DFT results

According to r²SCAN, As4CaNiPdSr in P1, No. 1 (+0.5% [100] uniaxial strain) has an atomic volume of 20.5 A^3/atom.
At the r²SCAN level, Na2SnBrI3 in I4mm (at 3 GPa) (remark: doubtful: the k-mesh, or the interpolation on it, may be too coarse) shows a CBM effective mass of 0.10 mₑ.
According to BEEF-vdW, As2ClNdO4 in P4/mmm, No. 123 (remark: doubtful: the average over energy may be far from the value at the Fermi level itself, and can even change the other way) has a N(E) within ~0.2 eV of EF of 0.603 states/eV per atom.
According to PBEsol, Ti in R-3m (+1.6% uniaxial strain along [1-100]) has an atomic volume of 16.7 A^3/atom. Experiment gives unstrained Ti (P63/mmc) a volume of 17.66 Å³/atom (diffraction).
According to HSE06+D3(BJ), C17H22O5S in P1, No. 1 (external pressure of 6 GPa) (remark: doubtful: the cell isn't fully relaxed) has a computed minimum direct band gap of 4.485 eV and a direction-averaged hole mass mh (harmonic mean) of 2.715 mₑ.
At the PET-OMat-S (machine-learned potential) level, GeSr2Te4 in P21/m, No. 11 shows a lowest Γ-point phonon frequency excluding acoustic modes (imaginary reported as negative) of -39.87 cm^-1.
According to PBEsol, Br2Cs2F4Hf in C2/m, No. 12 has an atomic volume of 27.5 A^3/atom.
According to PBEsol, keatite (silicon dioxide) in P43212, No. 96 (-4.5% [110] uniaxial strain) has a mean ε_trans of 2.485 %.
At the r²SCAN+rVV10 level, InBiS2 in R-3m (+1.6% biaxial strain in the (0001) plane) shows a computed band gap of 0.00 eV.
According to PET-OMat-S (machine-learned potential), AlAuMn2 in P4/mmm, No. 123 has a lowest Γ-point phonon frequency excluding acoustic modes (imaginary reported as negative) of 132.1 cm^-1.
According to PBEsol, KLiO2Zn in C2/m, No. 12 (+2.4% [001] uniaxial strain) has an atomic volume of 12.8 A^3/atom.
According to r²SCAN, BaIn4O8Sr in P-31m, No. 162 has a ΔEf of -2.04 eV/atom.
At the r²SCAN+SOC level, AgGa4Zn5 in R-3m, No. 166 shows a N(E) within ~0.2 eV of EF of 0.268 states/eV per atom.
At the rigid-ion Morse (force field) level, MgZnO2 in P3m1 shows a total-energy difference E − E_Pna21 of 1.77 meV atom⁻¹.
According to rev-vdW-DF2, Ga2SSb2Se5 in P-3m1, No. 164 (+1% [11-20] uniaxial strain) has an atomic volume of 24.1 A^3/atom.
At the rVV10 level, InS2Sb in R3m, No. 160 (remark: without LO-TO splitting) shows a highest phonon wavenumber at q = 0 (without LO–TO splitting) of 229 cm^-1.
According to r²SCAN, Mg3O6W in R3, No. 146 has a computed band gap of 3.71 eV.
At the r²SCAN+D3(BJ) level, Al2AuCuS4 in I-4, No. 82 (external pressure of 2 GPa) shows a computed minimum direct band gap of 1.823 eV.
At the PBEsol level, V6WFe in Amm2 (+0.5% biaxial strain in the (001) plane) shows an atomic volume of 12.9 A^3/atom.
According to MACE-MPA-0+D3(BJ) (machine-learned potential), S2SeY2 in C2, No. 5 has an atomic volume of 26.3 A^3/atom.
According to PET-OMAD-S+D3(BJ) (machine-learned potential), BeCu2GeTe4 in I-4, No. 82 (remark: without LO-TO splitting) has a highest phonon wavenumber at q = 0 (without LO–TO splitting) of 478 cm^-1.
According to PET-OMat-S (machine-learned potential), As2PSc4Se in P4/mmm, No. 123 has a Voigt–Reuss–Hill shear modulus of 55.72 GPa, an E_VRH of 138.0 GPa, an elastic stiffness c11 of 203.9 GPa, an elastic stiffness c12 of 30.19 GPa, an elastic stiffness c13 of 30.15 GPa and an elastic stiffness c33 of 203.2 GPa.
According to PBEsol, Ag2AsCs4P in Amm2, No. 38 (+1.6% isotropic strain within the (100) plane) has a computed band gap of 0.94 eV.
At the HSE06 level, Fe13Ge3 in Pm-3m shows a computed band gap of 0.00 eV.